[MACE-MPA-0+D3(BJ) (machine-learned potential)] ordered NaCl0.75Br0.25 (I4/mmm) (remark: without LO-TO splitting): highest phonon wavenumber at q = 0 (without LO–TO splitting) = 197 1/cm
[PET-OMat-S (machine-learned potential)] Sc2CrFeO6 (R3): compression modulus = 174 GPa
[r²SCAN] SnMgSe2 (R-3m): theoretical band gap Eg = 0.55 eV
[GGA-PBEsol] CoGePd (P4/nmm): E_f = -0.35 eV/atom
[SevenNet-l3i5 (machine-learned potential)] ordered Sn0.5Si1.5GeC (Cm) (remark: doubtful: it relaxed to a cell whose proportions differ from the given one's by over 8%): E_f = 0.24 eV/atom
[HSE06@PBE] ordered MoSe0.5S1.5, 2D slab, +2.4% uniaxial strain along the shortest lattice vector (remark: doubtful): IP = 5.70 eV
[GGA-PBEsol] NbO8Ti2W (P2/m), ε_biax = +2% in the (010) plane, all other strains zero: near-Fermi-level density of states (DOS, window half-width ≈ 0.4 eV) = 0.496 states/eV per atom, total energy per atom referenced to zero strain = 13.34 meV per atom, mean biaxial stress (tension positive) = 10.01 GPa
[PBE+D3(BJ)] titanium tetrachloride (TiCl4) (P2/c): cell volume per atom = 24.8 Å3/atom; vs experiment: TiCl4 (P21/c): volume = 29.62 Å³/atom (150 K, diffraction)
[GGA-PBE] O3PdSr2 (Immm): unit-cell parameter a = 3.586 angstrom, length of lattice vector b = 4.032 angstrom, lattice parameter c = 12.89 angstrom, density = 5.875 g/cm^3, mean distance to the closest neighbouring atom = 2.189 angstrom, minimum distance from Sr to its nearest neighbors = 2.484 angstrom; vs experiment: a = 3.978, b = 3.531, c = 12.824 Å (orthorhombic Sr2CuO3 type, 295 K, powder XRD, on the paper's own axes), density = 6.06 g/cm³ (X-ray density, X-ray powder diffraction)
[DFT-LDA] alpha-tin selenide: cell volume per atom = 25.6 Å3/atom; vs experiment: SnSe (Fm-3m): volume = 27.27 Å³/atom (diffraction)
[r²SCAN] HfNZr (Pm), under biaxial strain of -1.5% in the (001) plane: near-Fermi-level density of states (DOS, window half-width ≈ 0.4 eV) = 0.409 states/eV per atom, total energy per atom referenced to zero strain = 5.917 meV per atom, mean biaxial stress (tension positive) = -4.248 GPa
[B3LYP] ordered Sn0.5Ge0.5S0.5Te0.5 (R3m), ε_biax = -3.6% in the (0001) plane, all other strains zero (remark: doubtful: the run may have ended in a false, metastable or unconverged electronic or spin state): theoretical band gap Eg = 0.00 eV